First-principles data

We ran r2SCAN+DMFT at 600 K with a fixed double counting on FeCo2 [P4/mmm, tetragonal] and found that its smaller of the magnetic-ion shares of the valence and conduction band edge states in DMFT, taken as 0 when no gap exists or a wide band sets it is 0.00 % and its mean persistent Fe moment (DMFT) is 2.29 μB.

When ye'elimite (calcium sulfoaluminate) [I-43m, cubic] is calculated with r²SCAN, the mean atomic volume is 13.9 A^3/atom. As measured, Ca4Al6O12(SO4) (I23) has a volume of 14.37 Å³/atom (diffraction).

When In2SbP [I-42d, tetragonal] is calculated with AFQMC on the volume (with the RPA's size correction), the AFQMC equilibrium volume is 29.27 A^3/atom, the AFQMC volume correction is -2.7 % and the auxiliary-field QMC bulk modulus B is 69 GPa.

When Fe3Pd4Cu [P4/mmm, tetragonal] is calculated with r²SCAN, the ΔHf is -0.12 eV/atom.

We ran r²SCAN on Mn3FeCo4 [P4/mmm] and found that its density ρ is 8.25 g/cm3, its signed distance to the hull of all other phases (positive above) is 48 meV/atom, its cohesive energy (E_coh) is 4.31 eV/atom and its DOS at EF is 0.64 per eV per atom.

When iron phosphate-II is calculated with r2SCAN+U, the maximum local magnetic moment is 3.98 μB, the magnetisation μ0M is 0.00 T and the lowest energy among non-FM spin configurations, referenced to FM is -23 meV per magnetic atom. When FePO4 (Pnma) is measured, the ordered moment is 4.15 μB (for Fe, at 2 K, by neutron diffraction, on a powder).

When Mg4HgS5 [R3m] is calculated with r²SCAN, the magnetic moment per atom is 0.00 μB/atom.

When Cu2BeGeS4 [I-4, tetragonal] is calculated with HSE, the calculated direct gap Eg^dir is 2.33 eV and the calculated Eg (with SOC) is 2.19 eV.

When Li3Au2In3 (11-20) [R3m, rhombohedral] is calculated with r2SCAN+rVV10, the surface formation energy is 0.81 J/m^2.

We ran AFQMC on cohesion (against r2SCAN) on Mg2Si2SbP3 [C2, monoclinic] and found that its AFQMC correction to the cohesive energy is 0.06 eV/atom.

When the (013) surface of tetragonal Mn2RhSn [I-4m2] is calculated with r²SCAN, the surface formation energy is 1.40 J/m^2.

When TiVGaN [P6_3mc, hexagonal] is calculated with r²SCAN, the shear elastic modulus is 124 GPa and the elastic modulus (E) is 298 GPa.

When Fe2Co3Al [Cmmm, orthorhombic] is calculated with r2SCAN+DMFT at 600 K with a fixed double counting, paramagnetic, the charge gap of the paramagnetic DMFT solution is 0.0 eV, the largest single-axis instantaneous local moment from dynamical mean-field theory is 2.68 μB and the max. long-lived local moment mz (DMFT, PM phase) is 2.42 μB.

When Li2AgP [P6_3/mmc, hexagonal] is calculated with r²SCAN, the K0 is 55 GPa.

We ran derived from AFQMC on cohesion (with the RPA's size correction) on Ba2ZnMoO6 [Fm-3m] and found that its correlation energy contribution to cohesion is 2.57 eV/atom.

When CuMn2O6 [Pnnm, orthorhombic] is calculated with r2SCAN+U, the shear elastic modulus is 90 GPa and the elastic modulus (E) is 234 GPa.